DFT (r2SCAN) run on Ba4La3YTe8 (space group R-3m), La_i^{0} defect, pure-element reservoirs, 32-atom supercell finished: defect formation energy = 2.9 eV
hybrid DFT (HSE06) run on ZrS3 (space group P21/m), Mn_S defect (site 1 of 3), 1 in every 24 substituted finished: calculated largest energy gap near the Fermi level = 0.479 eV, calculated E_gap (HOMO-LUMO) = 0.000 eV, maximum site-projected spin moment = 4.383 μ_B; vs experiment: undoped ZrS3 (ZrSe3 type, P21/m): optical gap = 2.2 eV (optical absorption)
hybrid DFT (HSE06) run on Cs4CdZnPb2 (space group C2/m), Au_Cd defect, 1 in every 4 substituted (remark: doubtful) finished: calculated largest energy gap near the Fermi level = 0.244 eV, calculated E_gap (HOMO-LUMO) = 0.244 eV
DFT-PBEsol run on TaPd6Te (space group P4/mmm), C_i^{0} defect, simulation box of 32 atoms finished: density of states within about 0.4 eV of the Fermi energy = 0.517 states/eV per atom
r2SCAN+SOC run on Pd2SnSe3 (space group P-3m1), (0001) surface, 10.0 Å film (remark: doubtful: it includes the strain energy of another functional's geometry) finished: surface energy per unit area = 0.3 J m⁻²
DFT (r2SCAN) run on La9In3N2 (space group P-3m1), neutral C interstitial, 28-atom cell, from the pure elements finished: defect formation energy = -1.5 eV
PBEsol+DMFT run on Ni2SeTe2 (001) surface (space group P-1), film thickness 5.0 Å finished: calculated band gap = 0.0 eV
DFT (r2SCAN) run on Ti6Co5 (space group Cmmm), H_i^{0} defect, 33-atom supercell, Ti-rich conditions (remark: doubtful: it includes the strain energy of another functional's geometry) finished: defect formation energy = -2.4 eV
DFT (r2SCAN) run on ZnAl2GeN4 (space group I-42m), Bi_Zn defect, 1 in every 5 substituted (remark: doubtful: the moment doesn't fit the electron count, so bands are partly filled on this k-mesh) finished: calculated largest energy gap near the Fermi level = 1.723 eV, calculated E_gap (HOMO-LUMO) = 0.000 eV
rev-vdW-DF2 run on 2H-VS2 (space group P63/mmc), sheet, 2 layers finished: average distance from each atom to its closest neighbor = 2.351 Å, thickness between the outermost atoms = 8.942 Å, average layer spacing d_avg = 5.962 Å
rVV10 run on Sn2NiF6 (space group P-3) finished: net magnetic moment μ = 0.2 μ_B/atom
DFT (r2SCAN) run on La2AgSi3 (11-20) surface (space group P-6m2), film thickness 8.4 Å finished: work function Φ = 3.6 eV
HISS run on Ti2CrTa3C6 (space group P-1) finished: maximum site-projected spin moment = 2.514 μ_B
DFT (LDA) run on Rb2PdAgF6 (space group I4/mmm), Va_Rb^{0} defect, simulation box of 30 atoms finished: density of states within about 0.4 eV of the Fermi energy = 0.278 states/eV per atom
hybrid DFT (HSE06) run on AgCu4In (space group F-43m), Va_Cu^{0} defect, pure-element reservoirs, 24-atom supercell (remark: doubtful: it includes the strain energy of another functional's geometry) finished: defect formation energy = 0.7 eV
DFT-PBEsol run on Hf4IrAu (space group P4/mmm) finished: elastic tensor component C33 = 194.1 GPa, elastic tensor component C44 = 91.23 GPa, Voigt-Reuss-Hill Poisson ratio ν_VRH = 0.326, longitudinal wave velocity of the polycrystalline aggregate = 3.896 km s⁻¹, S-wave velocity of the polycrystalline material = 1.978 km s⁻¹, Debye temperature ΘD from the average sound velocity = 247.0 K
DFT (LDA) run on CsKO2 (space group C2/c), Ba_K defect, 1 in every 8 substituted (remark: doubtful: it includes the strain energy of another functional's geometry) finished: substitution energy = -0.1 eV
DFT (r2SCAN) run on Pd12AuSn3 (space group P4/mmm), Pt_Pd defect (site 2 of 5), 1 in every 24 substituted finished: density of states within about 0.4 eV of the Fermi energy = 0.671 states/eV per atom
DFT (r2SCAN) run on Zr10CrSb4As (space group C2), Va_Zr^{0} defect (6-fold site), simulation box of 32 atoms finished: average nearest-neighbor outward relaxation at the defect site = -0.148 Å, maximum atomic displacement in the host lattice = 0.186 Å
hybrid DFT (HSE06) run on CsLiMgS2 (space group C2/m), neutral Cs vacancy, 30-atom cell finished: calculated largest energy gap near the Fermi level = 4.042 eV, calculated E_gap (HOMO-LUMO) = 0.097 eV, cell spin magnetic moment = 1 μ_B, maximum site-projected spin moment = 0.142 μ_B
MACE-MPA-0+D3(BJ) (machine-learned potential) run on CrRuFeGe (space group R3m), Fe_Cr^{0} defect, pure-element reservoirs, 32-atom supercell finished: defect formation energy = -0.2 eV
hybrid DFT (HSE06) run on CaRh3Ge2 (space group P6/mmm) finished: calculated band gap = 0.0 eV
B3PW91 run on ZrW2O8 (space group C2/c) finished: calculated band gap = 4.8 eV; vs experiment: ZrW2O8 (P213): band gap = 4.0 eV
DFT-PBEsol run on V3Ru4Zn (space group R-3m), (11-20) surface, 4.2 Å film finished: surface energy per unit area = 2.6 J m⁻²